Formula & Space group & Case & experimental value & Method & Remark & Result \\
\hline
Cs2MoI3Br3 & P3m1 & 1 + 1 superlattice & - & MS-PBEl & doubtful: it includes the strain energy of another functional's geometry & ΔH_f -1.00 eV atom⁻¹ \\
Cu2AlInBr8 & C2 & 1 + 1 superlattice & - & DFT (PBEsol) & - & conduction-band effective mass 0.43 mₑ \\
Ti2Ir2SiGe & Pmn21 & - & - & r2SCAN meta-GGA & - & ΔH_f -0.92 eV atom⁻¹ \\
MnCo3Ga2 & Cmmm & - & - & PET-OMat-S (machine-learned potential) & - & modulus of rigidity (Hill average) 74.87 GPa; E_VRH 195.7 GPa; VRH Poisson's ratio 0.307; polycrystalline longitudinal sound velocity 5.573 km/s; transverse sound velocity v_t of the polycrystalline aggregate 2.941 km/s; Debye temperature derived from elastic moduli 429.1 K \\
Hf2AgN & P63/mmc & - & - & r2SCAN+SOC & - & ΔH_f -0.93 eV atom⁻¹ \\
LaCePt8 & P4/mmm & 1 + 1 superlattice & - & r2SCAN meta-GGA & - & reflectivity R(λ = 589 nm) 59.81 %; optical extinction coefficient at a wavelength of 589 nm 3.828; real refractive index (193 nm) 1.335; optical extinction coefficient at a wavelength of 193 nm 2.048 \\
LiIn2AsS2 & I-4m2 & - & - & r2SCAN meta-GGA & - & threshold energy for strong absorption (10 per micrometer) 2.459 eV; reflectivity R(λ = 589 nm) 24.21 %; real refractive index (589 nm) 2.916; optical extinction coefficient at a wavelength of 589 nm 0.236; real refractive index (193 nm) 1.620; optical extinction coefficient at a wavelength of 193 nm 2.092 \\
CdPbAs2 & I-42d & - & - & DFT-LDA & doubtful: it includes the strain energy of another functional's geometry & ΔH_f 0.08 eV atom⁻¹ \\
NbZn2Tl & P4/mmm & - & - & r2SCAN meta-GGA & - & V/N 17.1 Å^3/atom \\
Pt3PdCoNiSi3Ge3 & Pm & 1 + 1 superlattice & - & DFT (PBEsol) & - & ΔH_f -0.46 eV atom⁻¹ \\
USbTe & P4/nmm & - & ordered moment 1.93 μB (tetragonal P4/nmm, single crystal, for U, magnetization) & PBEsol+SOC & - & N(E) within ~0.4 eV of E_F 1.906 states/eV per atom; maximum local spin moment 1.942 μ_B; largest magnitude of the atomic orbital moment μ_L 2.673 μ_B \\
Ti2As & I4/mmm & - & - & MS1 & - & N(E) within ~0.4 eV of E_F 0.674 states/eV per atom \\